Simulation summary

Task: estimate the BLYP result for Mg₃Au₄Al [I4/mmm, #139].
Answer: density of states within about 0.2 eV of the Fermi level 0.241 states/eV per atom

Task: estimate the PET-OMat-S (machine-learned potential) result for CoNiSi₂ [Pmc2₁, #26] (+0.5% biaxial strain parallel to (001)).
Answer: volume 12.0 Å³ per atom

Task: estimate the PET-OMat-S (machine-learned potential) result for NiGe (nickel germanide) [C2/m, #12].
Answer: energy relative to the P213 structure -24.68 meV/atom

Task: estimate the HSE06 result for LaFe₄Al₈ [I4/mmm, #139] (under 5 GPa).
Answer: magnetic moment 0.77 μB per atom

Q: What does r²SCAN give for TaP (tantalum phosphide) [I4₁md, #109]?
A: The elastic constant C44 is 117.2 GPa, the Poisson's ratio (Hill average) is 0.259, the longitudinal speed of sound in a polycrystal is 5.825 km/s, the transverse speed of sound in a polycrystal is 3.321 km/s and the elastic Debye temperature is 438.2 K.

Task: estimate the LDA result for ordered CdGe₀.₅Si₀.₅N₂ [I4̄2m, #121].
Answer: calculated band gap 0.45 eV

Task: estimate the HSE12s result for SrZrSe₃ (strontium zirconium selenide) [Pnma, #62].
Answer: calculated smallest direct gap 0.869 eV

Q: What does PBEsol give for Zr₂V₄TaMoGe₄ [I4mm, #107] (same cell size and shape as Zr₂Ti₄TaMoGe₄)?
A: The elastic constant C33 is 262.0 GPa, the elastic constant C44 is 76.72 GPa, the Poisson's ratio (Hill average) is 0.315, the longitudinal speed of sound in a polycrystal is 5.184 km/s, the transverse speed of sound in a polycrystal is 2.694 km/s and the elastic Debye temperature is 352.9 K.

Task: estimate the r²SCAN result for ZrRuCoGe [P4₂/mmc, #131].
Answer: calculated band gap 0.00 eV

Q: What does PBEsol give for ordered In₀.₈Ga₀.₂N [I4/m, #87] (under uniaxial strain of +0.8% in the [100] direction) (remark: doubtful: the gap is so narrow that the bands may be crossed or inverted)?
A: The calculated band gap is 0.13 eV.
In experiments on In0.8Ga0.2N (alloy, P63mc), the band gap is 0.98 eV (film, 10 K, photoluminescence).

Q: What does vdW-DF-cx give for Ba₂Au₃Sn₄As [P4̄m2, #115]?
A: The formation energy is -0.63 eV per atom.

Task: estimate the r²SCAN+D3(BJ)-ATM result for C₃H₆Cl₆Si₃ [P1̄, #2] (under 1 GPa).
Answer: hole mass (harmonic mean over directions) 2.676 m_e